First-principles data

monoclinic MgLi<sub>2</sub>SiS<sub>2</sub>Se<sub>2</sub> (Pm, #6), Pm order with 58% unlike pairs by DFT-PBEsol -> formation energy -1.1 eV/atom
monoclinic WNb<sub>2</sub>Ge<sub>2</sub>Si<sub>4</sub> (C2/m, #12) by vdW-DF3-opt1 -> calculated VBM–CBM gap 0.0 eV
monoclinic WSnS<sub>3</sub>Se (Pm, #6) by r2SCAN+rVV10 -> average volume per atom 22 Å^3/atom
triclinic C<sub>40</sub>H<sub>24</sub>S<sub>2</sub> (P-1, #2) by MN12-SX -> calculated VBM–CBM gap 1.3 eV [measured: C40H24S2 (P-1): optical gap 1.81 eV (film, UV-vis absorption onset)]
Zr2NiSbP (P63/mmc) by BLYP -> calculated VBM–CBM gap 0.0 eV
orthorhombic HfVMo<sub>2</sub>N<sub>2</sub> (Amm2, #38), on the lattice of TiVMo2N2 by DFT-PBEsol -> density of electronic states g(E) within roughly 0.2 eV on either side of the Fermi level 0.583 states/eV per atom
monoclinic Ba<sub>4</sub>Ca<sub>2</sub>SnGeTe<sub>8</sub> (C2/m, #12), +4.5% shear strain between [001] and [010] by DFT-PBEsol (remark: doubtful: the result may have an error that comes from the set-up or the analysis) -> electron effective mass m* 0.41 m₀
monoclinic Ba<sub>2</sub>WAuO<sub>6</sub> (C2/m, #12) by DFT-r2SCAN -> formation energy -2.3 eV/atom
tetragonal ScAu<sub>6</sub>Zn (P4/mmm, #123) by DFT (LDA) -> density of electronic states g(E) within roughly 0.2 eV on either side of the Fermi level 0.440 states/eV per atom
cubic Y<sub>2</sub>AuCu (Fm-3m, #225) by SCAN+rVV10 -> density of electronic states g(E) within roughly 0.2 eV on either side of the Fermi level 0.511 states/eV per atom, ⟨v<sub>F</sub>⟩ 5.110 10⁵ m/s
orthorhombic Fe<sub>2</sub>PdNi<sub>5</sub> (Pmmm, #47) by DFT (LDA) (remark: doubtful: it includes the strain energy of another functional's geometry) -> formation energy 0.0 eV/atom
β-Cr2N (P-31m) by LDA (VWN) -> density of electronic states g(E) within roughly 0.2 eV on either side of the Fermi level 1.036 states/eV per atom
CdZnSe2 (P3m1), -3.6% biaxial strain in the (0001) plane, other dimensions held by Stillinger-Weber (force field) -> minimum optical phonon frequency ω<sub>min</sub> at the Γ point (imaginary modes negative) 77.73 1/cm
orthorhombic Ru<sub>3</sub>Cu<sub>4</sub>Co (Amm2, #38) by SevenNet-l3i5 (machine-learned potential) -> formation energy 0.3 eV/atom
tetragonal GdAgOSe (P4/nmm, #129) by DFT-PBEsol -> hole effective mass (harmonic mean over directions) 0.381 m₀, largest atomic spin magnetic moment 6.844 Bohr magnetons
FrKNaBi (P-3m1) by N12-SX (remark: doubtful: the gap is so narrow that the bands may be crossed or inverted) -> calculated VBM–CBM gap 0.1 eV
Nb2VMn3 (P63/mmc), spins parallel by rev-vdW-DF2+SOC -> calculated VBM–CBM gap 0.0 eV
triclinic C<sub>5</sub>H<sub>5</sub>N<sub>3</sub>S (P-1, #2) by HSE06+D3 -> density 1.519 g/cm^3, mean nearest-neighbor separation 1.180 angstrom, cell length a 5.904 angstrom, c-axis lattice parameter 7.487 angstrom, average distance from the S site to the atoms in its nearest-neighbour shell 1.663 angstrom
tetragonal NbRu<sub>5</sub>CoAl<sub>5</sub> (I-4m2, #119) by r2SCAN+rVV10 -> calculated VBM–CBM gap 0.0 eV
AgCuHgSnTe4 (I-4), +3% uniaxial strain along [100], other dimensions held by DFT-HSE06 -> calculated minimum direct energy gap 0.158 eV
monoclinic GaAl<sub>4</sub>BP<sub>6</sub> (Cm, #8) by MACE-MPA-0 (machine-learned potential) (remark: without LO-TO splitting) -> highest optical phonon frequency at Γ 486 1/cm
6H-zinc sulfide, +1.5% uniaxial strain along [11-20] by DFT-PBEsol -> hole effective mass (harmonic mean over directions) 0.396 m₀, energy difference ΔE with respect to the unstrained lattice 1.165 meV atom⁻¹, uniaxial normal stress (compression negative) 1.377 GPa [measured: unstrained ZnS (phase not stated): hole mass 0.57 m_e (average weighted mass)]
PtCuGaIn (F-43m) by mBEEF -> formation energy -0.3 eV/atom
monoclinic bismuth tungstate (C2/m, #12) by DFT-PBEsol -> formation energy -1.8 eV/atom [measured: Bi2WO6 (Pca21): formation enthalpy -1441 kJ/mol (oxide-melt solution calorimetry)]